Computed values

- Cs2NbOF5 (I4mm): MACE-MPA-0 (machine-learned potential) volume 23.6 Å³/atom
- rock-salt ZrN (Fm-3m), +3% uniaxial strain along [111]: PET-OMAD-S (machine-learned potential) volume 11.9 Å³/atom; vs experimental value: unstrained ZrN (Fm-3m): volume 11.99 Å³/atom (diffraction)
- Ba$_2$GeO$_4$ (I4/mmm, no. 139), +2% uniaxial strain along [001]: DFT (PBEsol) volume 14.7 Å³/atom
- BaCa2P2 (P-3m1), -1.5% uniaxial strain along [11-20]: r2SCANh volume 30.7 Å³/atom
- RuMoNb$_2$ (P4/mmm, no. 123): vdW-DF-cx volume 16.0 Å³/atom
- Ir2PdPtO8 (Immm): DFT (r2SCAN) volume 10.8 Å³/atom
- ZrBi$_2$BaO$_6$ (R-3, no. 148), at 3 GPa: WC volume 16.7 Å³/atom
- Tl2GeS (I-42d): optB88-vdW volume 32.6 Å³/atom
- CaS2 (C2/c): DFT (r2SCAN) volume 22.3 Å³/atom
- CaTeO$_4$ (P2/c, no. 13): DFT (PBEsol) volume 13.1 Å³/atom; vs experimental value: CaTeO4 (Pna21): volume 16.87 Å³/atom (293 K, diffraction)
- WScBe$_2$S$_3$O$_3$ (P1, no. 1): hybrid DFT (HSE06) volume 13.2 Å³/atom
- Li$_4$Cs$_2$Br$_3$Cl$_3$ (I222, no. 23): hybrid DFT (HSE06) volume 28.0 Å³/atom
- InGaTe3 (P21/m): r2SCAN+rVV10 volume 34.1 Å³/atom
- Sn$_2$NbSr$_3$O$_9$ (P-3m1, no. 164): HISS volume 13.1 Å³/atom
- AuRbS$_2$ (P4/mbm, no. 127): DFT (r2SCAN) volume 26.8 Å³/atom
- Pt$_9$TiHf$_2$ (P-3m1, no. 164), -0.75% biaxial strain in the (0001) plane: r2SCAN+rVV10 volume 15.4 Å³/atom
- GaAl$_2$SrSi (I4mm, no. 107): DFT (PBEsol) volume 20.1 Å³/atom
- Ru$_3$ZrSc$_2$Si$_3$ (Amm2, no. 38): hybrid DFT (HSE06) volume 15.3 Å³/atom
- Sr$_3$Ba$_3$As$_2$PBr$_3$ (Cm, no. 8), +1.2% biaxial strain in the (010) plane: DFT (PBEsol) volume 34.6 Å³/atom
- CuInCa$_2$P$_2$ (P-6m2, no. 187): hybrid DFT (HSE06) volume 21.9 Å³/atom
- LiBaBO3 (C2/m): DFT (r2SCAN) volume 12.4 Å³/atom; vs experimental value: LiBaBO3 (P21/c): volume 12.03 Å³/atom (diffraction)
- Zn$_2$AgCa (R3m, no. 160): WC volume 20.5 Å³/atom
- SnZnAl$_2$N$_4$ (Pm, no. 6): MACE-MPA-0+D3(BJ) (machine-learned potential) volume 12.1 Å³/atom
- YGe$_3$ (Cmcm, no. 63), +2.4% biaxial strain in the (010) plane: DFT (r2SCAN) volume 21.4 Å³/atom
- Ag$_3$CuSi$_2$Se$_6$ (P1, no. 1), at 1.5 GPa: hybrid DFT (HSE06) volume 23.3 Å³/atom
- KGaGeSeS3 (P1): PET-OMAD-S+D3(BJ) (machine-learned potential) volume 24.6 Å³/atom
- rhombohedral KNbO3 (R3m): hybrid DFT (HSE06) volume 13.0 Å³/atom; vs experimental value: KNbO3 (P4mm): volume 12.98 Å³/atom (diffraction)
- TlMgO$_6$I (P312, no. 149), at 16 GPa: MACE-MPA-0 (machine-learned potential) volume 11.4 Å³/atom
- GaAl$_3$V$_4$Zr$_4$ (Amm2, no. 38): PET-OMAD-S (machine-learned potential) volume 17.2 Å³/atom
- Pb$_2$Cs$_2$O$_3$ (R-3m, no. 166): DFT-LDA volume 25.1 Å³/atom
- Cu$_2$BeCl$_4$ (I-42m, no. 121), at 4 GPa: DFT (r2SCAN) volume 18.1 Å³/atom
- Al$_4$Ga$_2$N$_5$P (P3m1, no. 156): mBEEF volume 12.0 Å³/atom